TiMn2 (P63/mmc)
functional: rev-vdW-DF2
Ti spin magnetic moment ms: 0.00 Bohr magnetons
Mn spin magnetic moment ms: 0.00 Bohr magnetons

Heusler Ni2MnSn (Fm-3m)
functional: HSEsol
Ni spin magnetic moment ms: 0.27 Bohr magnetons
Mn spin magnetic moment ms: 4.09 Bohr magnetons

tetragonal palladium(II) sulfide
functional: vdW-DF-cx
unit-cell edge length a: 6.428 angstrom
c lattice constant: 6.607 angstrom
lab value: a = 6.429, c = 6.608 Å (PdS type, tP16)

tarapacaite (potassium chromate(VI))
functional: revPBE
remark: it relaxed far from the starting structure
average volume per atom: 20.1 Å³/atom
lab value: volume 16.84 Å³/atom (diffraction)

cubic mercuric telluride (HgTe) (F-43m)
functional: MS2
unit-cell edge length a: 6.498 angstrom
lab value: a = 6.453 Å (zincblende, 300 K)

Y3Ga5O12 garnet
functional: PBE+D3
remark: of the electrons alone, at long wavelengths
refractive index: 2.04
double refraction: 0.000
lab value: refractive index 1.93 (single crystal, at 633 nm)

Mn2O3 (Pbca)
functional: AM05
remark: in its own antiferromagnetic order
magnetic moment: 0.00 μB per atom

ulexite (NaCaB5O6(OH)6·5H2O)
functional: PBE0
average volume per atom: 8.6 Å³/atom
lab value: volume 8.61 Å³/atom (diffraction)

pyrite FeS2 (Pa-3)
functional: vdW-DF3-opt2
unit-cell edge length a: 5.380 angstrom
lab value: a = 5.429 Å (pyrite, natural mineral, XRD Rietveld)

ilmenite ferrous titanate (R-3)
functional: r2SCAN+U
modulus of elasticity in shear (isotropic): 66.6 GPa
E (polycrystalline average): 178 GPa
polycrystalline Poisson's ratio ν: 0.339

LiCrGe2O6 (P21/c)
functional: SCAN
theoretical E_gap: 2.92 eV

tetragonal bismuth oxide iodide, r2SCAN+rVV10 optimized structure
functional: DD-RSH-CAM with spin-orbit coupling
theoretical minimum direct band gap: 2.28 eV
lab value: smallest direct gap 1.94 eV (298 K, optical absorption)

chalcopyrite ZGP (I-42d)
functional: r²SCAN
electronic contribution to the dielectric constant: 10.5
lab value: electronic permittivity 10.07 (chalcopyrite)

orthorhombic yttrium orthoferrite
functional: rev-vdW-DF2
remark: without LO-TO splitting
top zone-centre optical mode: 556 cm-1

berndtite (tin(IV) sulfide) (P-3m1), r2SCAN+rVV10 optimized structure
functional: r2SCAN+rVV10 with independent particles and G0W0's gap, at 589 nm
refractive index: 2.76
double refraction: 0.111
lab value: refractive index 2.16 (along c), size of the birefringence 0.69 (CdI2 type, single crystal, at 690 nm)

BaNd2ZnO5 (I4/mcm)
functional: revPBE
static dielectric constant ε0: 36.8
lab value: static permittivity 22.6 (ceramic, microwave frequency)